First-principles data

[r2SCAN] WC-type NNb [P-6m2], -3% biaxial strain in the (10-10) plane (remark: doubtful): electron-phonon resistivity at 300 K = 18.8 μΩ·cm [observed: unstrained NNb (fcc, Fm-3m): resistivity = 78 μΩ cm]
[r2SCAN] AgCuV3 [I4mm]: electron-phonon resistivity at 300 K = 46.9 μΩ·cm
[PBEsol] AsNbNi [P-62m]: electron-phonon resistivity at 300 K = 54.4 μΩ·cm
[r2SCAN] delafossite CoO2Pd [R-3m], at 5 GPa: electron-phonon resistivity at 300 K = 4.2 μΩ·cm [observed: CoO2Pd (R-3m) at ambient pressure: resistivity = 3.05 μΩ cm (in the basal plane, 295 K, ion-beam-patterned bars)]
[r2SCAN] Cu2MgSc [P4/mmm]: electron-phonon resistivity at 300 K = 12.4 μΩ·cm
[PBEsol] AuC2PV4 [P-6m2]: electron-phonon resistivity at 300 K = 35.9 μΩ·cm
[PBEsol] CNbSnTi [P-3m1]: electron-phonon resistivity at 300 K = 19.2 μΩ·cm
[PBEsol] ordered Ba0.5Ca0.5 [Pmmn] (remark: doubtful): electron-phonon resistivity at 300 K = 86.6 μΩ·cm
[r2SCAN] CaScZn4 [F-43m]: electron-phonon resistivity at 300 K = 17.9 μΩ·cm
[PBEsol] Mo2BSn [P63/mmc]: electron-phonon resistivity at 300 K = 31.9 μΩ·cm
[r2SCAN] Al4CuIr2Ru [P4mm]: electron-phonon resistivity at 300 K = 8.7 μΩ·cm
[r2SCAN] PtSrZn [P4/nmm]: electron-phonon resistivity at 300 K = 13.4 μΩ·cm
[PBEsol] Si4TaTi [C2/m]: electron-phonon resistivity at 300 K = 17.2 μΩ·cm
[PBEsol] CuMgPd2 [Fm-3m]: electron-phonon resistivity at 300 K = 3.4 μΩ·cm
[r2SCAN] Au2Nb [P6/mmm] (remark: doubtful): electron-phonon resistivity at 300 K = 20.4 μΩ·cm
[PBEsol] Ba2Zn3 [Immm], on the lattice of Ca2Zn3: electron-phonon resistivity at 300 K = 50.0 μΩ·cm
[r2SCAN] B2 CuPd: electron-phonon resistivity at 300 K = 3.7 μΩ·cm [observed: resistivity = 5.48 μΩ cm (polycrystal, 295 K, resistometry)]
[PBEsol] Ru2TaZr [Fm-3m] (remark: doubtful: two programs disagree under PBEsol): electron-phonon resistivity at 300 K = 34.4 μΩ·cm
[PBEsol] Sc2Te [P63/mmc] (remark: doubtful): electron-phonon resistivity at 300 K = 121.4 μΩ·cm
[r2SCAN] MoP [P-6m2], -2% biaxial strain in the (11-20) plane: electron-phonon resistivity at 300 K = 10.5 μΩ·cm
[PBEsol] CScSnZr [P-6m2]: electron-phonon resistivity at 300 K = 18.2 μΩ·cm
[PBEsol] Ru3ZnAl4 [Pmmm]: electron-phonon resistivity at 300 K = 11.6 μΩ·cm
[PBEsol] AuCaCuLa [P3m1], on the lattice of CaLaIrCu: electron-phonon resistivity at 300 K = 55.4 μΩ·cm
[r2SCAN] BaCuInZn [R3m], on the lattice of BaPtZnIn: electron-phonon resistivity at 300 K = 41.8 μΩ·cm